When stannite-type CuMn2InSe4 (space group I-42m) (+0.5% uniaxial strain along [110]) is calculated with MACE-MPA-0 (machine-learned potential), the volume is 26 Å³/atom.
We ran LDA on SrAl₂SnO₆ (space group #164) and found that its volume is 12 Å³/atom.
We ran rVV10 on C₁₂H₂₄As₂Te₂ (space group #2) and found that its volume is 11 Å³/atom.
Experimentally, CdSe (P63mc) has a volume of 28.05 Å³/atom (diffraction). We ran r²SCAN on CdSe (space group #160) and found that its volume is 29 Å³/atom.
When VWMoMn (space group #131) (+1% [001] uniaxial strain) is calculated with MACE-MPA-0 (machine-learned potential), the volume is 14 Å³/atom.
We ran r²SCAN on Mg₅Pt₃ (space group #65) and found that its volume is 16 Å³/atom.
When AuIn₃P₂Te₂ (space group #115) is calculated with N12, the volume is 29 Å³/atom.
We ran LDA on Ag₄SnBi (space group #216) and found that its volume is 20 Å³/atom.
We ran HSE on Ni₇Ag₂ (space group #189) (remark: doubtful: the cell isn't fully relaxed) and found that its volume is 13 Å³/atom.
When InAl₂N₂As (space group #156) is calculated with PET-OMAD-S (machine-learned potential), the volume is 16 Å³/atom.
We ran GGA-PBEsol on Fe₂Pt₇ (space group #162) (+0.5% [0001] uniaxial strain) and found that its volume is 14 Å³/atom.
We ran HSE on KBiSSe (space group #160) (R3m site ordering, fraction of unlike pairs = 50%) and found that its volume is 29 Å³/atom.
We ran WC on AuSbTe₂ (space group #65) and found that its volume is 26 Å³/atom.
When In₂GaPAs₂ (space group #119) is calculated with LDA, the volume is 25 Å³/atom.
When Hf2Zr2RuRh3 (space group Pm) (Amm2 order with 20% unlike pairs) is calculated with r²SCAN, the volume is 18 Å³/atom.
Measurements on C2HgN2S2 (C2/m) find a volume of 20.12 Å³/atom (diffraction). When C₂HgN₂S₂ (space group #12) is calculated with SevenNet-l3i5+D3(BJ) (machine-learned potential), the volume is 19 Å³/atom.